DFT results

## tetragonal ScBN2 (I41/amd, tetragonal), at 5 GPa
r2SCAN meta-GGA results
mass per unit volume: 3.531 g cm⁻³
nearest-neighbor distance averaged over all atoms: 1.544 Å
smallest separation between any scandium atom and another atom: 2.022 Å

## orthorhombic Ta2O5 (Pmmn, orthorhombic)
DFT (PBEsol) results
mass per unit volume: 7.584 g cm⁻³
nearest-neighbor distance averaged over all atoms: 1.931 Å
a-axis lattice constant: 3.845 Å
lattice parameter b: 13.02 Å
average Ta-site bond length (5 nearest neighbors): 1.950 Å
measured: Ta2O5 (phase not stated): density = 8.2 g/cm³ (given as specific gravity)

## rutile NbO2 (P42/mnm, tetragonal)
DFT (PBEsol) results
mass per unit volume: 5.932 g cm⁻³
nearest-neighbor distance averaged over all atoms: 2.013 Å
a-axis lattice constant: 4.923 Å
c lattice constant: 2.885 Å
average Nb-site bond length (6 nearest neighbors): 2.043 Å
measured: density = 5.9 g/cm³ (rutile type), a = 4.84, c = 2.99 Å (rutile type, powder)

## NbMo (Cmmm)
DFT (PBEsol) results
mass per unit volume: 9.634 g cm⁻³
nearest-neighbor distance averaged over all atoms: 2.753 Å
a-axis lattice constant: 3.195 Å
lattice parameter b: 4.544 Å
c lattice constant: 4.484 Å
smallest separation between any molybdenum atom and another atom: 2.753 Å

## La2Mn2O7 (Fd-3m)
DFT (PBEsol) results
mass per unit volume: 6.267 g cm⁻³
nearest-neighbor distance averaged over all atoms: 2.014 Å
a-axis lattice constant: 10.19 Å
average La-site bond length (2 nearest neighbors): 2.207 Å

## rhombohedral Cd4PtAuLi2 (R3m, rhombohedral)
DFT (PBE) results
mass per unit volume: 9.732 g cm⁻³
nearest-neighbor distance averaged over all atoms: 2.779 Å
a-axis lattice constant: 4.697 Å
c lattice constant: 22.92 Å
average Pt-site bond length (14 nearest neighbors): 3.060 Å

## orthorhombic MoNbCSi (Pmn21, orthorhombic)
r2SCAN meta-GGA results
mass per unit volume: 7.201 g cm⁻³
nearest-neighbor distance averaged over all atoms: 2.284 Å

## rhombohedral SnPbSb2 (R3m, rhombohedral)
PBE+D3(BJ) results
mass per unit volume: 5.902 g cm⁻³
nearest-neighbor distance averaged over all atoms: 2.863 Å
a-axis lattice constant: 4.441 Å
c lattice constant: 28.14 Å
avg. 1NN shell distance (Sb site): 2.904 Å

## hexagonal Hg2Na2CS (P-6m2, hexagonal)
DFT-LDA results
mass per unit volume: 6.881 g cm⁻³
nearest-neighbor distance averaged over all atoms: 2.581 Å
a-axis lattice constant: 4.174 Å
c lattice constant: 7.858 Å
average S-site bond length (3 nearest neighbors): 2.410 Å

## rhombohedral Mo2TiB6 (R-3m, rhombohedral)
DFT (PBE) results
mass per unit volume: 6.457 g cm⁻³
nearest-neighbor distance averaged over all atoms: 1.948 Å
a-axis lattice constant: 5.268 Å
c lattice constant: 9.778 Å
average Mo-site bond length (12 nearest neighbors): 2.395 Å

## monoclinic Hf5ZrN6 (C2/m, monoclinic)
DFT (PBE) results
mass per unit volume: 12.59 g cm⁻³
nearest-neighbor distance averaged over all atoms: 2.257 Å
a-axis lattice constant: 16.71 Å
lattice parameter b: 3.211 Å
c lattice constant: 5.568 Å
∠(a, c) of the conventional cell: 109.4 °

## AuCu3-type Pt3Lu
DFT (PBEsol) results
mass per unit volume: 19.54 g cm⁻³
nearest-neighbor distance averaged over all atoms: 2.837 Å
a-axis lattice constant: 4.012 Å
average Lu-site bond length (12 nearest neighbors): 2.837 Å
measured: a = 4.027 Å (diffraction)

## HfSnO4 (P2/c)
r2SCAN meta-GGA results
mass per unit volume: 8.298 g cm⁻³
nearest-neighbor distance averaged over all atoms: 2.038 Å
a-axis lattice constant: 4.815 Å
lattice parameter b: 5.740 Å
c lattice constant: 5.232 Å
∠(a, c) of the conventional cell: 90.92 °

## GaLuO3 (R-3)
DFT (PBEsol) results
mass per unit volume: 8.464 g cm⁻³
nearest-neighbor distance averaged over all atoms: 2.002 Å
a-axis lattice constant: 5.292 Å
measured: GaLuO3 (phase not stated): density = 8.8 g/cm³

## alpha-ZrSi
DFT (PBEsol) results
mass per unit volume: 5.722 g cm⁻³
nearest-neighbor distance averaged over all atoms: 2.588 Å
a-axis lattice constant: 6.948 Å
lattice parameter b: 3.774 Å
c lattice constant: 5.281 Å
average Zr-site bond length (7 nearest neighbors): 2.769 Å
measured: density = 5.56 g/cm³ (B27 orthorhombic), a = 6.968, b = 3.778, c = 5.291 Å (diffraction, on the paper's own axes)

## hexagonal Al6Ru4EuBa (P6/mmm, hexagonal)
DFT (PBEsol) results
mass per unit volume: 6.548 g cm⁻³
nearest-neighbor distance averaged over all atoms: 2.665 Å
a-axis lattice constant: 5.640 Å
c lattice constant: 7.875 Å
average Ba-site bond length (18 nearest neighbors): 3.385 Å

## tetragonal ThOS (P4/nmm, tetragonal)
DFT (PBEsol) results
mass per unit volume: 8.965 g cm⁻³
nearest-neighbor distance averaged over all atoms: 2.565 Å
a-axis lattice constant: 3.936 Å
c lattice constant: 6.696 Å
average S-site bond length (13 nearest neighbors): 3.133 Å
measured: density = 8.78 g/cm³ (PbFCl type, X-ray density), a = 3.963, c = 6.747 Å (tetragonal)

## cubic Hf3N4 (I-43d, cubic)
DFT (PBEsol) results
mass per unit volume: 9.240 g cm⁻³
nearest-neighbor distance averaged over all atoms: 2.044 Å
a-axis lattice constant: 7.520 Å
average Hf-site bond length (4 nearest neighbors): 2.044 Å
measured: Hf3N4 (cubic (c-Hf3N4), I-43d): density = 13.06 g/cm³

## monoclinic ZrSiO4 (C2, monoclinic)
DFT (PBE) results
mass per unit volume: 2.139 g cm⁻³
nearest-neighbor distance averaged over all atoms: 1.712 Å
a-axis lattice constant: 5.877 Å
lattice parameter b: 10.18 Å
c lattice constant: 9.519 Å
∠(a, c) of the conventional cell: 90.00 °
measured: ZrSiO4 (zircon, I41/amd): density = 4.69 g/cm³ (high type)

## trigonal AlPbGeH (P3m1, trigonal)
DFT (PBEsol) results
mass per unit volume: 6.976 g cm⁻³
nearest-neighbor distance averaged over all atoms: 2.114 Å
a-axis lattice constant: 4.220 Å
c lattice constant: 4.750 Å
average Pb-site bond length (3 nearest neighbors): 2.477 Å

## α-cristobalite-like CO2 (P41212)
DFT (PBEsol) results
mass per unit volume: 3.219 g cm⁻³
nearest-neighbor distance averaged over all atoms: 1.374 Å
a-axis lattice constant: 4.029 Å
c lattice constant: 5.596 Å
smallest separation between any carbon atom and another atom: 1.374 Å
measured: CO2 (dry ice, Pa-3): density = 1560 kg/m³, or 1.56 g/cm³

## monoclinic BiSbS3 (P21/m, monoclinic)
PBE+D3(BJ) results
mass per unit volume: 5.721 g cm⁻³
nearest-neighbor distance averaged over all atoms: 2.666 Å
a-axis lattice constant: 6.902 Å
lattice parameter b: 3.945 Å
c lattice constant: 9.389 Å
∠(a, c) of the conventional cell: 104.2 °

## Hg2PF (R3m)
DFT (PBEsol) results
mass per unit volume: 8.105 g cm⁻³
nearest-neighbor distance averaged over all atoms: 2.456 Å
a-axis lattice constant: 4.218 Å
c lattice constant: 18.00 Å
average F-site bond length (4 nearest neighbors): 2.541 Å

## monoclinic RhAl (C2/m, monoclinic)
DFT (PBE) results
mass per unit volume: 7.718 g cm⁻³
nearest-neighbor distance averaged over all atoms: 2.574 Å
a-axis lattice constant: 9.219 Å
lattice parameter b: 2.907 Å
c lattice constant: 4.314 Å
∠(a, c) of the conventional cell: 104.8 °
measured: RhAl (Pm-3m): density = 8.1 g/cm³ (X-ray)

## rhombohedral Co2RhPt (R-3m, rhombohedral)
DFT (PBE) results
mass per unit volume: 13.03 g cm⁻³
nearest-neighbor distance averaged over all atoms: 2.623 Å
a-axis lattice constant: 2.674 Å
c lattice constant: 25.68 Å
average Pt-site bond length (12 nearest neighbors): 2.672 Å

## trigonal ZnPbSe2 (P3m1, trigonal)
rVV10 results
mass per unit volume: 5.825 g cm⁻³
nearest-neighbor distance averaged over all atoms: 2.614 Å
a-axis lattice constant: 4.137 Å
c lattice constant: 8.279 Å
avg. 1NN shell distance (Se site): 2.670 Å

## hexagonal ZnSe (P6222, hexagonal)
PBE+D3(BJ) results
mass per unit volume: 5.868 g cm⁻³
nearest-neighbor distance averaged over all atoms: 2.487 Å
a-axis lattice constant: 3.955 Å
c lattice constant: 9.047 Å
average Zn-site bond length (2 nearest neighbors): 2.487 Å
measured: ZnSe (F-43m): density = 5.266 g/cm³

## HfN (P63/mmc)
DFT (PBEsol) results
mass per unit volume: 13.57 g cm⁻³
nearest-neighbor distance averaged over all atoms: 2.280 Å
a-axis lattice constant: 3.116 Å
c lattice constant: 5.600 Å
smallest separation between any hafnium atom and another atom: 2.280 Å
measured: HfN (fcc, Fm-3m): density = 13.84 g/cm³ (theoretical density)

## IrPdSi2 (Pmn21)
DFT (PBE) results
mass per unit volume: 9.992 g cm⁻³
nearest-neighbor distance averaged over all atoms: 2.412 Å
a-axis lattice constant: 3.528 Å
lattice parameter b: 5.480 Å
c lattice constant: 6.101 Å
average Pd-site bond length (10 nearest neighbors): 2.666 Å

## Ba2ZrSnO6 (P4/mmm)
DFT (PBE) results
mass per unit volume: 6.500 g cm⁻³
nearest-neighbor distance averaged over all atoms: 2.264 Å
a-axis lattice constant: 4.213 Å
c lattice constant: 8.355 Å
average Sn-site bond length (6 nearest neighbors): 2.095 Å

## monoclinic Os2P2NF (Pc, monoclinic)
DFT-LDA results
mass per unit volume: 10.40 g cm⁻³
nearest-neighbor distance averaged over all atoms: 1.990 Å
a-axis lattice constant: 5.331 Å
lattice parameter b: 5.464 Å
c lattice constant: 5.479 Å
∠(a, c) of the conventional cell: 108.0 °

## tetragonal PdMn3N (P-4m2, tetragonal)
DFT (PBE) results
mass per unit volume: 7.804 g cm⁻³
nearest-neighbor distance averaged over all atoms: 2.110 Å
a-axis lattice constant: 3.950 Å
c lattice constant: 3.891 Å
average Pd-site bond length (12 nearest neighbors): 2.780 Å